DFT results

Within SCAN+rVV10, the francium ruthenium fluoride FrRuF₆ (R-3) (remark: doubtful) is found to have an average volume per atom of 18 Å3/atom.
the vanadium iron aluminum silicide VFe₄AlSi₂ (R-3m) (ε_biax = -0.75% in the (10-10) plane) was studied in HISS, where its computed min. direct gap equals 2.230 eV, its E(ε) − E(0) equals 2.364 meV/atom and its mean biaxial stress (tension positive) equals -4.992 GPa.
Within HSE06, Ga₃P₂As (I-4m2) (ε_biax = -3% in the (001) plane, all other strains zero) is found to have a computed min. direct gap of 2.335 eV, an E(ε) − E(0) of 25.00 meV/atom and a mean biaxial stress (tension positive) of -6.505 GPa.
Within HISS+SOC, MgAu2SiSe4 (I-42m) is found to have a computed bandgap of 1.2 eV.
intermetallic ScZrRuPt (F-43m) was studied in r2SCAN, where its formation energy equals -0.9 eV per atom.
SrInSiH (P3m1) was studied in HSE06, where its average volume per atom equals 21 Å3/atom.
Within r2SCAN, WCo4Al3 (I4/mmm) (on the lattice of WRu4Al3) is found to have a mean nearest-neighbor separation of 2.590 angstrom and an average Co-site bond length (8 nearest neighbors) of 2.609 angstrom.
ScMnAsO (P4/nmm) (ε_biax = -0.5% in the (001) plane) was studied in PBEsol+DMFT, where its computed bandgap equals 0.0 eV.
Within MACE-MPA-0 (machine-learned potential), Sr2NbO4 (I4/mmm) (at 5 GPa) is found to have a lowest zone-center optical phonon frequency (negative if imaginary) of 83.38 cm-1.
Within HSE06, the cesium rubidium gold bromide Cs₂Rb₂AuBr₃ (Cmmm) (remark: doubtful: it includes the strain energy of another functional's geometry) is found to have a mixing energy relative to Cs₄AuBr₃ and Rb₄AuBr₃ in the Cmmm structure of 8.226 meV/atom.
TiIr2Al (Fm-3m) was studied in r2SCAN, where its DOS near EF (about ±0.2 eV) equals 1.183 states/eV per atom and its mean Fermi velocity ⟨vF⟩ equals 2.093 10⁵ m/s.
Tl₂ZrCl₄Br₂ (C2/m) was studied in r2SCAN (remark: doubtful: two programs disagree under PBEsol), where its c lattice constant equals 7.294 angstrom.
KNaTeCl6 (P312) was studied in r2SCAN, where its average volume per atom equals 31 Å3/atom.
Within r²SCAN+SOC, In₂Ga₃P₃As₂ (R3m) (remark: doubtful: it includes the strain energy of another functional's geometry) is found to have a formation energy of -0.4 eV per atom.
Measurements on unstrained PtS (P42/mmc) find a volume of 18.36 Å³/atom (diffraction). Within PET-OMat-S (machine-learned potential), tetragonal PtS (ε_[100] = +1%, uniaxial) is found to have an average volume per atom of 19 Å3/atom.
ScPS (P4/nmm) was studied in PBEsol, where its average volume per atom equals 16 Å3/atom.